r2SCAN gives K6MnO4 [P63mc] (spins alternating (0001) planes) a magnetization M of 0.00 Bohr magnetons per atom.
r2SCAN predicts that zinc sulfide [P6_3mc] ((0001) biaxial strain, ε = +0.8%) has an average volume per atom of 19.8 Å^3/atom. Measurements on unstrained ZnS (16-layer polytype, P63mc) find a volume of 19.78 Å³/atom (diffraction).
optB88-vdW predicts that wurtzite mercury telluride (wurtzite-type initial configuration) has an E_f of -0.17 eV atom⁻¹. Experiment gives HgTe (F-43m) a formation enthalpy of -33.9 kJ/mol (298 K).
PBEsol gives YGaN2 [P4/mmm] an E_f of -1.02 eV atom⁻¹.